InGa3AlN5 (R3m), -0.8% biaxial strain in the (0001) plane
functional: HSE
computed direct band gap: 1.958 eV
strain-induced change in total energy: 2.006 meV per atom
⟨σ_∥⟩ (tension positive): -3.403 GPa

Cs2CaCd2S4 (C2/m), +2.4% uniaxial strain along [100], other dimensions held
functional: HISS+SOC
computed direct band gap: 3.432 eV

MgTe (R3m), at 1.5 GPa
functional: LDA
computed direct band gap: 2.577 eV
experimental value: MgTe (F-43m) at ambient pressure: band gap 3.5 eV (quoted in the Experimental column of Table 1)

zinc-blende BP, -3.6% biaxial strain in the (111) plane
functional: DD-RSH-CAM
computed direct band gap: 3.730 eV
experimental value: BP (F-43m): smallest direct gap 4.25 eV (film, photo- and electroreflectance)

SrS (P63/mmc)
functional: HSE
computed direct band gap: 3.908 eV
experimental value: SrS (NaCl type, Fm-3m): smallest direct gap 4.83 eV (single crystal, 2 K, direct gap at X point)

ZnTlAlSe3Te (P1), -0.5% biaxial strain in the (001) plane
functional: LDA
computed direct band gap: 0.538 eV

Na2RbPS4 (I-42m)
functional: SOGGA
computed direct band gap: 2.566 eV

InAlBP3 (Cm)
functional: PBE0
computed direct band gap: 2.131 eV

MgZn5S4Te2 (Cm)
functional: DD-r²SCANH
computed direct band gap: 2.501 eV

TlCdRhCl6 (P312)
functional: optB88-vdW
computed direct band gap: 1.607 eV

BiInO3 (R3c)
functional: DD-RSH-CAM
computed direct band gap: 5.027 eV

YScInN3 (P3m1)
functional: HSE
computed direct band gap: 3.142 eV

SiO2 (R32)
functional: HSE
computed direct band gap: 7.519 eV
experimental value: SiO2 (P42/mnm): optical gap 8.75 eV (single crystal, 290 K, optical absorption threshold)

Li2PbI4 (C2/m)
functional: rev-vdW-DF2
computed direct band gap: 2.767 eV

Al4GaN5 (Immm)
functional: HISS
computed direct band gap: 5.634 eV

Na4Br2IClF4 (Amm2)
functional: r²SCAN
computed direct band gap: 2.196 eV